First-principles data

DFT-r2SCAN predicts that a neutral Zr vacancy in Mg2Zr3O8 [P63mc] (26-atom cell) has a calculated widest gap near the Fermi level of 2.399 eV and a calculated gap between filled and empty levels of 0.724 eV.
r2SCAN+rVV10 gives the (11-20) surface of hexagonal MoWN$_2$ [P-6m2] (film thickness 4.3 Å) (remark: doubtful: it includes the strain energy of another functional's geometry) a surface energy of 2.52 J/m².
DFT-PBE predicts that $\mathrm{N_{O}}$ (site 2 of 4) in monoclinic HfSi$_3$O$_8$ [P2/m] (12.5% N substitution) has a lattice constant a of 4.386 Å, a lattice constant b of 2.845 Å, a lattice constant c of 9.018 Å, a mean distance from the doped site to its 3 nearest neighbours of 2.011 Å and a change in volume per atom of 1.153 %.
DFT-PBE gives the (110) surface of YScN2 [P4/mmm] (9.4 Å film) an ionization energy of 3.09 eV.
PET-OMat-S (machine-learned potential) predicts that Al substituting for Si in YScSi2O7 [C2] (1 in 6) has a substitution energy of 1.73 eV.
DFT-PBE predicts that tetragonal MoTaN [P4/nmm] has a formation energy of -0.77 eV per atom.
DFT (LDA) predicts that the (001) surface of beta-TaNO [P21/c] (10.3 Å film) has an electron affinity of 5.45 eV.
DFT-PBE predicts that a two-dimensional crystal of ZrYCl$_2$ (remark: doubtful) has a work function of 4.89 eV.
DFT (LDA) gives the (11-20) surface of rhombohedral Cd$_2$SnPb$_2$S$_5$ [R3m] (film thickness 6.0 Å) (remark: doubtful: it includes the strain energy of another functional's geometry) a surface energy of 0.62 J/m².
SevenNet-0 (machine-learned potential) gives a neutral H interstitial in SnSSe [P3m1] (36-atom cell, from the pure elements) (remark: doubtful: it includes the strain energy of another functional's geometry) a formation energy of 0.38 eV.
PBE+D3(BJ) gives monoclinic GeSiO$_4$ [P2$_1$] a formation energy of -2.22 eV per atom.
DFT-PBEsol gives $\mathrm{Hf_{Zr}}$ in cubic TaZrBa$_2$O$_6$ [Fm-3m] (1 out of 4) a lattice constant a of 8.264 Å, a mean distance from the doped site to its 6 nearest neighbours of 2.093 Å and a change in volume per atom of -0.333 %.
r2SCAN+rVV10 predicts that Ir substituting for Co (next to 2 Co, 5 Cu and 5 Ni) in CoNiCu2 [Cm] (1 in 6) has a density of states within about 0.4 eV of the Fermi level of 0.699 states/eV per atom, a spin polarisation near the Fermi level of -53.80 % and a largest spin moment on one atom of 2.023 μB.
DFT-PBE predicts that $\mathrm{Mn_{Si}}$ (next to 4 Ge) in monoclinic Ge$_2$Si [C2/m] (12.5% Mn substitution) has a net spin moment of the cell of 3 μB and a largest spin moment on one atom of 3.148 μB.
DFT (LDA) gives a sheet of Ge2Sb2Se5 [P-3m1] (1 layer) a calculated band gap of 0.54 eV.
MACE-MPA-0 (machine-learned potential) predicts that the (11-20) surface of CuPt-ordered AlGaAs$_2$ (film thickness 16.0 Å) has a surface energy of 0.62 J/m².
DFT-HSE06 gives monoclinic Sb$_3$GaS$_4$Te$_2$ [Cm] a calculated band gap of 1.12 eV.
PBE+D3(BJ) predicts that Cd substituting for In in InTe [P63/mmc] (1 in 16) has a lattice constant a of 4.327 Å, a lattice constant c of 17.46 Å, a mean distance from the doped site to its 4 nearest neighbours of 2.808 Å and a change in volume per atom of -0.772 %.
DFT-r2SCAN gives the (100) surface of orthorhombic CaSb$_2$ [Cmcm] (film thickness 4.6 Å) (remark: doubtful: the gap is so narrow that the bands may be crossed or inverted) a calculated band gap of 0.14 eV. In the lab, bulk CaSb2 (P21/m) shows a band gap of 0 eV (a metal, no gap).
DFT-PBE gives the (11-20) surface of rhombohedral TiZrGe$_2$ [R-3m] (film thickness 7.6 Å) a mean distance to the nearest neighbour of 2.592 Å, a distance between the film's outermost nuclei of 6.278 Å and a shortest distance between two atoms of 2.499 Å.
DFT-r2SCAN predicts that $\mathrm{V_{Al}}^{0}$ (next to 6 Al, 3 Co and 3 Cu) in trigonal Al$_6$Cu$_2$NiCo [P3m1] (30-atom simulation cell) has a density of states within about 0.4 eV of the Fermi level of 0.293 states/eV per atom.
DFT-PBE gives the (101) surface of L10 FeNi [P4/mmm] (film thickness 8.2 Å) a mean distance to the nearest neighbour of 2.476 Å, a distance between the film's outermost nuclei of 6.143 Å and a shortest distance between two atoms of 2.472 Å.
DFT-PBEsol gives zinc-blende ZnS [F-43m] a calculated widest gap near the Fermi level of 2.087 eV and a calculated gap between filled and empty levels of 2.087 eV. Experiment gives it a band gap of 3.66 eV (zincblende, 300 K, direct).
DFT-PBEsol gives a film with its surfaces parallel to the (10-10) planes of AlAs (roughly 14 angstroms thick) a calculated smallest direct gap of 1.550 eV.